| compound | space group | case | method | remark | result | expt. |
|---|---|---|---|---|---|---|
| titanium rhenium boride (Ti2ReB2) | P4/mbm | - | r²SCAN | - | bulk modulus 263 GPa | - |
| La2NiCoO6 | P21/c | transition: Curie | r²SCAN+U linear response, Monte Carlo | - | linear-response Curie temperature TC 417 K | - |
| intermetallic Ti6PtIn | Fm-3m | - | r²SCAN | the magnetic order is undecided | magnetization M 0.00 μB per atom | - |
| RhAl2 | Fd-3m | (210) surface | r²SCAN | - | γ_surf 1.87 J/m2 | - |
| clinokurchatovite CaMgB2O5 | - | - | diffusion Monte Carlo on cohesion (with LDA's fixed nodes, against r²SCAN) | - | DMC correction to the cohesive energy -0.06 eV per atom | - |
| silver bismuth sulfide (AgBi5S8) | F-43m | (1 1 0) face | r²SCAN | - | γ_surf 0.36 J/m2 | - |
| antiperovskite Mn4N | - | - | r²SCAN | - | crystal density 6.19 g/cm³; energy above the lowest-energy combination of other phases -13 meV atom⁻¹; crystal binding energy relative to isolated atoms 3.85 eV per atom; DOS(EF) 0.44 per eV per atom | density = 6.76 g/cm³ (X-ray) |
| RbMgBO3 | P213 | - | r²SCAN | - | magnetization M 0.00 μB per atom | - |
| SbAs3Te6 | Cm | light: sun, lifetime: 1, gap: HSE06, bands: semilocal | HSE06, with r²SCAN's spin-orbit correction | - | computed band gap Eg in the photovoltaic cell 0.56 eV | - |
| intermetallic Li3SrPd(1 0 1) surface | P21/m | - | r²SCAN | - | work function Φ 2.88 eV | - |
| cobalt aluminum germanide (Co2AlGe) | Fm-3m | - | r²SCAN | - | bulk modulus 197 GPa | - |
| cobalt aluminum oxide (CoAl3O6) | R3 | - | r²SCAN+U | - | crystal density 4.60 g/cm³; energy above the lowest-energy combination of other phases 23 meV atom⁻¹ | - |
| Cu3NiCr8S16 | R3m | - | r²SCAN | - | largest site-resolved magnetic moment 2.70 μB; magnetisation μ0M 0.48 T; abs(P(EF)) 69 % | - |
| chalcopyrite AgGaTe2 | - | - | HSE | - | computed band gap 1.18 eV | band gap = 1.15 eV |
| HoNiO3 | Pnma | - | r²SCAN+DMFT at 600 K | 4f levels left out | percentage of magnetic-ion-derived states at the poorer edge of the DMFT gap Eg, reported as 0 if Eg is zero or set by a wide band 0.00 % | - |
| Ba3MgTaNbO9 | P3m1 | - | r²SCAN | - | average volume per atom 13.7 Å3/atom | - |